PBE gives Ag substituting for Sn in a sheet of GeSnI4 (25% Ag) a work function of 5.78 eV.

PBE gives a (010)-oriented surface of orthorhombic NiIrSi2 in No. 26 (6.0 Å slab) a work function of 4.80 eV.

PBEsol gives a (010)-oriented surface of C54-TiSi2 (4.1 Å slab) a work function of 4.45 eV. Measurements on TiSi2 (Fddd) find a work function of 3.95 eV.

PBE predicts that the (110) surface of galena (PbS) in Fm-3m (6.4 Å film) has a work function of 4.27 eV. Experimentally, PbS (Fm-3m) has a work function of 4.8 eV.

PBE gives a (001)-oriented surface of rock-salt TiN in No. 225 (12.6 Å slab) a work function of 2.86 eV. In experiments on TiN (Fm-3m), the work function is 3.75 eV.

PBEsol predicts that the (010) surface of NbWGeSi3 in Amm2 (9.2 Å film) has a work function of 4.29 eV.

PBEsol predicts that a (001)-oriented surface of orthorhombic NiGe in No. 62 (8.6 Å slab) has a work function of 4.56 eV.

PBE gives a (100)-oriented surface of orthorhombic IrWO4 in No. 65 (13.2 Å slab) a work function of 5.65 eV.

AM05 gives a (111) film of Co (about 8 Å thick, with Pd for the outermost Co) a work function of 5.10 eV.

vdW-DF2 predicts that a (11-20)-oriented surface of rhombohedral CrCuSe2 in No. 160 (5.5 Å slab) has a work function of 5.27 eV.

PBE+D2 gives a (10-10)-oriented film of NiTe (thickness of about 14 Å, with substitution of the outermost Te by Se) a work function of 4.99 eV.

PBE predicts that a (010)-oriented surface of MoPt2-type Pt2V (7.6 Å slab) has a work function of 4.77 eV.

PBE+D3(BJ) predicts that a sheet of TaWMoS6 in Cm (2 layers) has a work function of 5.78 eV.

PBE gives the (100) surface of orthorhombic TiNiSi in Pnma (6.2 Å film) a work function of 4.60 eV.

PBE gives a (111)-oriented surface of face-centered cubic Pd (6.8 Å slab) a work function of 5.24 eV. When it is measured, the work function is 5.44 eV ((111) face).

HSE06 predicts that a sheet of TiVTe4 in P2/m (2 layers) (remark: doubtful: this k-mesh is coarse for a metal) has a work function of 5.13 eV.

PBE predicts that a (11-20)-oriented surface of trigonal MoTaCN in No. 156 (4.4 Å slab) has a work function of 4.05 eV.

LDA predicts that a (001)-oriented film of PtBaSi (thickness: approx. 10 Å, indexing: ordered cell, substitution: Ge for outermost Pt) has a work function of 3.37 eV.

r2SCAN gives a (001)-oriented surface of C49 ZrSi2 (9.1 Å slab) a work function of 4.42 eV. In the lab, ZrSi2 (Cmcm) shows a work function of 3.9 eV (approximate mid-value of reported values).

r2SCAN gives the (100) surface of Ru2Si in Pnma (5.2 Å film) a work function of 4.35 eV.

PBEsol gives a (110)-oriented film of WSi2 (thickness of about 9 Å, with substitution of the outermost W by Nb) a work function of 3.80 eV.

PBE+D3(BJ) predicts that an ultrathin sheet of monoclinic ReWS4 in No. 8 (thickness of 2 layers) has a work function of 4.30 eV.

PBEsol+SOC gives an ultrathin sheet of MoTaSe4 a work function of 5.43 eV.

LDA predicts that the (100) surface of NbTi in Cmmm (4.8 Å film) has a work function of 3.16 eV.

PBE gives a (110)-oriented surface of tetragonal AlW2Si3 in No. 99 (6.9 Å slab) a work function of 4.32 eV.

PBE+rVV10L gives the (100) surface of CuBiOTe in P4/nmm (6.0 Å film) a work function of 3.61 eV.

LDA predicts that an ultrathin sheet of monoclinic SnTiS2Se2 in No. 6 (thickness of 3 layers) (remark: doubtful) has a work function of 6.19 eV.

PBE gives a (11-20)-oriented surface of trigonal B3N2P in No. 156 (4.1 Å slab) a work function of 5.11 eV.

PBEsol gives a (11-20)-oriented surface of hexagonal Co2Fe in No. 187 (3.7 Å slab) a work function of 4.32 eV.

r²SCAN+SOC gives a (110) film of PdAu (about 10 Å thick ({100} on the underlying cubic axes), with Cu for the outermost Au) (remark: doubtful) a work function of 4.76 eV.

PBE predicts that a (010)-oriented surface of monoclinic TiHfSi2 in No. 11 (3.7 Å slab) has a work function of 4.16 eV.

PBE gives a (110)-oriented surface of orthorhombic Cu3Ni2Co in No. 47 (6.2 Å slab) a work function of 4.88 eV.